With vdW-DF-cx, we obtain for cubic TcBa₂NaO₆ in Fm3̄m, no. 225 a V/N of 14.0 Å³ per atom.

Calculations on orthorhombic PbLiF₃ in Pnma, no. 62 with HSE06 yield a V/N of 12.6 Å³ per atom.

Calculations on orthorhombic Rh₂CaO₄ in Cmcm, no. 63 with PBEsol yield a V/N of 10.8 Å³ per atom. As measured, Rh2CaO4 (Pnma) has a volume of 10.48 Å³/atom (diffraction).

Calculations on hexagonal strontia in P6₃/mmc, no. 194 with r²SCAN yield a V/N of 17.2 Å³ per atom. Experiment gives SrO (Fm-3m) a volume of 17.19 Å³/atom (298 K, diffraction).

With r²SCAN, we obtain for orthorhombic La₂Ca₅O₈ in Immm, no. 71 a V/N of 15.9 Å³ per atom.

Calculations on monoclinic SnMgI₄ in P2₁/m, no. 11 with r²SCAN yield a V/N of 39.9 Å³ per atom.

Calculations on tetragonal Zn₇Ir₈B₂ in I4/mmm, no. 139 with r²SCAN yield a V/N of 13.0 Å³ per atom.

Calculations on Tl3InSn3O12 in P-1 with r²SCAN yield a V/N of 12.8 Å³ per atom.

With r²SCAN+U, we obtain for monoclinic Mo₂ZnO₄ in C2/c, no. 15 a V/N of 12.6 Å³ per atom.

Calculations on triclinic hafnium titanate in P1̄, no. 2 with HSE06 yield a V/N of 10.8 Å³ per atom.

With r²SCAN+U+rVV10, we obtain for triclinic cupric nitrate in P1̄, no. 2 a V/N of 12.4 Å³ per atom. In the lab, Cu(NO3)2 (Pmn21) shows a volume of 12.92 Å³/atom (diffraction).

Calculations on triclinic SnCd₇BeSi₇As₁₂P₄ in P1, no. 1 with B3LYP yield a V/N of 24.1 Å³ per atom.